HSE06@PBE run on A-type Lu2O3 (P-3m1) finished: computed band gap = 5.47 eV [measured: Lu2O3 (Ia-3): band gap 5.5 eV]
HSE06@PBE run on MoSe₈W₃, two-dimensional structure, lattice fixed to that of W₃MoS₈ finished: ionization potential = 5.17 eV
PET-OMAD-S (machine-learned potential) run on Ir5B4 (P63/mmc), +3% biaxial strain in the (0001) plane, other dimensions held finished: energy relative to the unstrained cell = 37.05 meV/atom, mean in-plane stress, positive in tension = 17.37 GPa
DFT-PBE run on C₂CrTi (P4/mmm) (remark: doubtful) finished: energy of formation = -0.33 eV per atom
DFT (r2SCAN) run on MnO2 (P42nm), +1.5% biaxial strain in the (001) plane finished: lattice constant a = 4.457 Å, lattice constant c = 2.834 Å, density = 5.128 g/cm³, mean distance to the nearest neighbour = 1.868 Å, shortest distance from O to its first shell of neighbours = 1.868 Å, longest distance from O to its first shell of neighbours = 1.921 Å [measured: unstrained MnO2 (pyrolusite, P42/mnm): density 5 g/cm³ (specific gravity)]
GFN1-xTB (tight binding) run on Co₃NiSi₈ (R3̄m), ε = +1% along [112̄0], all other strain components zero finished: energy relative to the unstrained cell = 0.947 meV/atom, uniaxial stress, positive in tension = 2.045 GPa
PET-OMAD-S (machine-learned potential) run on NaI (Fm-3m) finished: volume = 32.9 Å³ per atom [measured: volume 33.90 Å³/atom (diffraction)]
DFT-PBEsol run on As₅In₆Sb (P3m1), uniaxially strained by -2% along [0001] finished: energy relative to the unstrained cell = 3.245 meV/atom, uniaxial stress, positive in tension = -1.681 GPa
LAK run on Ge₂SiSn₃ (Cm) finished: energy of formation = 0.11 eV per atom
PET-OMAD-S (machine-learned potential) run on Hf3ZrN4 (C2/c) finished: energy of formation = -1.95 eV per atom
DFT (r2SCAN) run on L21 GaMnNi₂ finished: volume = 12.0 Å³ per atom
DFT-PBEsol run on chromium(III) chloride (CrCl₃), two-dimensional structure, in-plane ε_xx = ε_yy = +3% finished: lowest optical phonon at the zone centre (negative if imaginary) = 102.6 cm⁻¹